AlCl3 (#12)
functional: LDA (VWN)
calculated smallest direct gap: 5.023 eV

CdSbS2Br (#12)
functional: PBEsol
calculated smallest direct gap: 1.582 eV

Ruddlesden-Popper PbBa2O4, (001) slab, 13.3 Å thin film
functional: PBEsol
calculated smallest direct gap: 1.718 eV

WSSe (Cm)
functional: HSE06@PBE
calculated smallest direct gap: 1.902 eV
observed: WSSe (alloy, P63/mmc): optical gap 1.77 eV (1 layer, micro-photoluminescence peak)

HfO2, (010) slab, around 8 angstroms thick, outermost hafnium swapped out for titanium
functional: PBE
calculated smallest direct gap: 2.249 eV

CdTeMoO6 (#113), free-standing 2D crystal, 1-layer-thick film
functional: PBE0@PBE
calculated smallest direct gap: 5.475 eV
observed: bulk CdTeMoO6 (tetragonal, P-421m): band gap 3.59 eV

2H-MoTe2
functional: r2SCAN+rVV10
calculated smallest direct gap: 1.081 eV
observed: smallest direct gap 1.03 eV (room-temperature photoluminescence)

ScInO3 (#12), (100) slab, 17.2 Å thin film
functional: PBEsol
calculated smallest direct gap: 2.193 eV

InCuO2 (#156), (11-20) slab, 3.4 Å thin film
functional: PBE
calculated smallest direct gap: 1.010 eV

MgAl2N2 (R-3m), (11-20) surface, 9.1 Å film
functional: PBE
calculated smallest direct gap: 1.041 eV

Zn3Cd2S5 (#160), (11-20) slab, 7.9 Å thin film
functional: PBE
calculated smallest direct gap: 2.062 eV

Pd3P2S8 (#164), free-standing 2D crystal, 2-layer
functional: PBE+D3(BJ)
calculated smallest direct gap: 1.728 eV

WTeS (#12), free-standing 2D crystal, 1-layer-thick film
functional: HSE06@PBE
calculated smallest direct gap: 1.913 eV

B1 AlN, (001) slab, 10.1 Å thin film
functional: PBE
calculated smallest direct gap: 3.289 eV
observed: AlN (F-43m): smallest direct gap 5.93 eV (film, spectroscopic ellipsometry)

In2GaAs3, (11-20) film, about 11 Å thick ({110} on the underlying cubic axes), with N for the outermost As
functional: HSE06@PBE
calculated smallest direct gap: 0.354 eV

SnZr2HfS8 (#8)
functional: r2SCAN+rVV10
calculated smallest direct gap: 1.264 eV

Cd2SeTe (P3m1), (11-20) surface, 8.9 Å film
functional: PBE0@PBE
calculated smallest direct gap: 2.928 eV

GeSb2Se2Te2 (R3m), sheet, 2 layers
functional: rVV10
remark: doubtful: the gap is so narrow that the bands may be crossed or inverted
calculated smallest direct gap: 0.113 eV

CdMgSSe (#156), (11-20) slab, 16.7 Å thin film
functional: WC
calculated smallest direct gap: 1.958 eV

3R-MoSe2 (#160), free-standing 2D crystal, 4-layer
functional: HSE06@PBE
remark: doubtful: the step to a band edge, which was taken from another method's bands, may not hold here
calculated smallest direct gap: 1.820 eV
observed: bulk MoSe2 (2H, P63/mmc): smallest direct gap 1.6 eV

vacancy-ordered double perovskite SnCs2I6
functional: PBE0@PBE
calculated smallest direct gap: 1.701 eV

ZnMgSSe (#156), (11-20) slab, 8.1 Å thin film
functional: HSE06@PBE
calculated smallest direct gap: 3.529 eV

BiSbSeTe2 (#6)
functional: HSE06@PBE
calculated smallest direct gap: 0.453 eV

ZnMgO2 (#166), (10-10) slab, 5.2 Å thin film
functional: HSE06+D3(BJ)
calculated smallest direct gap: 1.832 eV
observed: ZnMgO2 (alloy, P63mc): band gap 4.5 eV (film)